## TiMo7 [P4/mmm], -3% biaxial strain in the (001) plane
hybrid DFT (HSE06) results
V/N: 14.8 A^3/atom

## VSn [R-3m]
DFT (r2SCAN) results
V/N: 17.9 A^3/atom

## Br2HfSe2 [P-1]
PET-OMAD-S+D3(BJ) (machine-learned potential) results
V/N: 24.9 A^3/atom

## PtRh [R-3m]
PET-OMAD-S (machine-learned potential) results
V/N: 14.2 A^3/atom

## PdS4Sn [C2/m]
PET-OMAD-S+D3(BJ) (machine-learned potential) results
V/N: 19.0 A^3/atom

## Ti4Co3Cu [Pmmm]
r2SCAN+rVV10 results
remark: doubtful
V/N: 13.5 A^3/atom

## P2RhSc6 [P-62m]
DFT (r2SCAN) results
V/N: 19.2 A^3/atom

## CsI6Tl2Y [R3]
DFT-PBEsol results
V/N: 47.5 A^3/atom

## Mg2Zn4TeSSe4 [C2/m]
DFT-PBEsol results
V/N: 19.4 A^3/atom

## O6PbRaS [P312]
r2SCAN+rVV10 results
V/N: 15.1 A^3/atom

## MgGa2S4 [Cmcm]
DFT (r2SCAN) results
V/N: 17.7 A^3/atom
experimental value: MgGa2S4 (C2/c): volume = 20.81 Å³/atom (diffraction)

## chalcopyrite BCuSe2
DFT (LDA) results
V/N: 16.1 A^3/atom

## Ga3NPSb [P3m1], P = 4 GPa
DFT-PBEsol results
V/N: 18.6 A^3/atom

## SeZn, P = 1 GPa
DFT (r2SCAN) results
V/N: 22.4 A^3/atom
experimental value: SeZn (F-43m) at ambient pressure: volume = 22.76 Å³/atom (diffraction)

## HgNi [Pm-3m], under biaxial strain of -1.5% in the (001) plane
PET-MAD-S 1.6 (machine-learned potential) results
V/N: 15.1 A^3/atom
experimental value: unstrained HgNi (P4/mmm): volume = 13.99 Å³/atom (diffraction)

## Co5Cr [P4/mmm]
MACE-MPA-0 (machine-learned potential) results
V/N: 10.8 A^3/atom

## MgLaScCd [F-43m], -1% uniaxial strain along [100]
DFT-PBEsol results
V/N: 25.5 A^3/atom

## K2PdSe2 [Immm]
B3PW91 results
V/N: 27.8 A^3/atom

## KSbTe2 [R3m]
OFR2 results
V/N: 34.7 A^3/atom

## MgPtZn [Pm]
DFT (r2SCAN) results
V/N: 15.3 A^3/atom

## BaNiSn3 [I4mm], under biaxial strain of -2% in the (001) plane
SG4 results
V/N: 24.1 A^3/atom

## GeHf [Cmcm]
DFT-PBEsol results
V/N: 17.8 A^3/atom

## Au3Ta [P4/mmm]
mBEEF results
V/N: 16.9 A^3/atom

## Ga2LaSb [P4/mmm]
MACE-MPA-0 (machine-learned potential) results
V/N: 24.7 A^3/atom

## AgInTe3Zr [P2_1/m]
DFT (r2SCAN) results
V/N: 30.1 A^3/atom

## MgNSSc [P4/mmm]
MACE-MPA-0 (machine-learned potential) results
V/N: 14.3 A^3/atom

## AlNaSSe3Zn2 [Cm]
MACE-MPA-0 (machine-learned potential) results
V/N: 24.3 A^3/atom

## Ga7N3Sb4 [R3]
DFT-PBEsol results
V/N: 19.3 A^3/atom

## AgSc2Sn [Fm-3m]
DFT (LDA) results
V/N: 19.7 A^3/atom

## Si4TaTi2Zr [Pm]
DFT (r2SCAN) results
V/N: 15.6 A^3/atom

## ordered In0.25Ga0.75N [P-43m], uniaxially strained by +2% along [110]
SevenNet-0 (machine-learned potential) results
V/N: 12.9 A^3/atom

## L12 NbRu3 [Pm-3m], -1% uniaxial strain along [001]
SCAN results
V/N: 14.3 A^3/atom